DFT results

We ran r2SCAN meta-GGA on Ti4N3 [Cmmm] and found that its lattice constant a is 5.955 Å, its lattice constant b is 8.405 Å, its lattice constant c is 3.000 Å, its density is 5.165 g/cm³, its mean distance to the nearest neighbour is 2.074 Å and its shortest distance from Ti to its first shell of neighbours is 2.057 Å.
When Ga4AsSb3 [#25] is calculated with HSE06 hybrid DFT, the lattice constant a is 4.267 Å, the lattice constant b is 8.535 Å, the lattice constant c is 6.008 Å, the density is 5.458 g/cm³, the mean distance to the nearest neighbour is 2.565 Å and the mean distance from Ga to its 4 nearest neighbours is 2.611 Å.
When In2Ga4AlP7 [#44] (-2% axial strain in the [100] direction) is calculated with r2SCAN meta-GGA, the lattice constant a is 3.861 Å, the lattice constant b is 3.944 Å, the lattice constant c is 39.61 Å, the density is 4.142 g/cm³, the mean distance to the nearest neighbour is 2.395 Å and the shortest distance from Ga to its first shell of neighbours is 2.357 Å.
When In2PAs [#156] (biaxial ε∥ = -1.2%, (0001) plane) is calculated with r2SCAN meta-GGA, the lattice constant a is 4.188 Å, the lattice constant c is 14.02 Å, the density is 5.233 g/cm³, the mean distance to the nearest neighbour is 2.576 Å, the shortest distance from P to its first shell of neighbours is 2.561 Å and the longest distance from P to its first shell of neighbours is 2.566 Å.
When Mg2C3 [#58] (biaxial ε∥ = -3.6%, (001) plane) is calculated with r2SCAN meta-GGA, the lattice constant a is 5.074 Å, the lattice constant b is 6.172 Å, the lattice constant c is 3.849 Å, the density is 2.332 g/cm³, the mean distance to the nearest neighbour is 1.650 Å and the shortest distance from C to its first shell of neighbours is 1.317 Å. In the lab, Mg2C3 (Pnnm) shows a = 5.279 Å (powder X-ray diffraction, on the paper's own axes). In the lab, unstrained Mg2C3 (Pnnm) shows a density of 2.204 g/cm³ (X-ray).
When HfZr3Ga2 [#42] is calculated with r2SCAN meta-GGA, the lattice constant a is 5.398 Å, the lattice constant b is 9.408 Å, the lattice constant c is 9.524 Å, the density is 8.124 g/cm³ and the mean distance to the nearest neighbour is 2.812 Å.
When CdInAlSe3Te [#1] (+1.2% axial strain in the [100] direction) is calculated with r2SCAN meta-GGA, the lattice constant a is 5.957 Å, the lattice constant b is 5.941 Å, the lattice constant c is 7.087 Å, the density is 4.997 g/cm³, the mean distance to the nearest neighbour is 2.508 Å and the shortest distance from Al to its first shell of neighbours is 2.406 Å.
When double perovskite MgLa2GeO6 (under 20 GPa) is calculated with HSE06 hybrid DFT, the lattice constant a is 5.338 Å, the lattice constant c is 12.88 Å, the density is 7.376 g/cm³, the mean distance to the nearest neighbour is 1.965 Å, the shortest distance from La to its first shell of neighbours is 2.402 Å and the longest distance from La to its first shell of neighbours is 2.402 Å.
When RbK3Zn2As2H2 [#6] is calculated with r2SCAN meta-GGA, the lattice constant a is 6.983 Å, the lattice constant b is 4.174 Å, the lattice constant c is 9.627 Å, the density is 3.052 g/cm³, the mean distance to the nearest neighbour is 2.341 Å and the β of the conventional cell is 109.8 °.
We ran r2SCAN meta-GGA on Ti2ZrVGe2 [P-4m2] (-1.5% biaxial strain in the (001) plane) and found that its lattice constant a is 3.667 Å, its lattice constant c is 7.330 Å, its density is 6.456 g/cm³, its mean distance to the nearest neighbour is 2.610 Å, its shortest distance from Ge to its first shell of neighbours is 2.618 Å and its longest distance from Ge to its first shell of neighbours is 2.744 Å.
When FePt2Mn [#12] is calculated with GGA-PBEsol, the lattice constant a is 5.452 Å, the lattice constant b is 7.356 Å, the lattice constant c is 2.736 Å, the density is 15.16 g/cm³, the mean distance to the nearest neighbour is 2.664 Å and the mean distance from Mn to its 12 nearest neighbours is 2.688 Å.
When RuPt [P4/mmm] is calculated with r2SCAN meta-GGA, the lattice constant a is 2.712 Å, the lattice constant c is 3.903 Å, the density is 17.14 g/cm³ and the mean distance to the nearest neighbour is 2.712 Å.
We ran r²SCAN+D3(BJ) on InGaO3 [Cmc21] (+1.5% uniaxial strain along [100]) and found that its lattice constant a is 3.308 Å, its lattice constant b is 14.53 Å, its lattice constant c is 5.119 Å, its density is 6.278 g/cm³, its mean distance to the nearest neighbour is 1.913 Å and its shortest distance from Ga to its first shell of neighbours is 1.809 Å.
When RbAgAlF6 [#5] is calculated with r2SCAN meta-GGA, the lattice constant a is 5.635 Å, the lattice constant b is 9.283 Å, the lattice constant c is 5.863 Å, the density is 3.622 g/cm³, the mean distance to the nearest neighbour is 1.953 Å and the β of the conventional cell is 91.46 °.
We ran r2SCAN meta-GGA on Sr2Cu2MgO2Se2 [#139] and found that its lattice constant a is 4.060 Å, its lattice constant c is 18.29 Å, its density is 5.688 g/cm³ and its mean distance to the nearest neighbour is 2.367 Å.
We ran r2SCAN meta-GGA on AuInS2 [R-3m] (-1% uniaxial strain along [0001]) and found that its lattice constant a is 3.903 Å, its lattice constant c is 21.69 Å, its density is 6.546 g/cm³, its mean distance to the nearest neighbour is 2.358 Å, its shortest distance from In to its first shell of neighbours is 2.624 Å and its longest distance from In to its first shell of neighbours is 2.624 Å.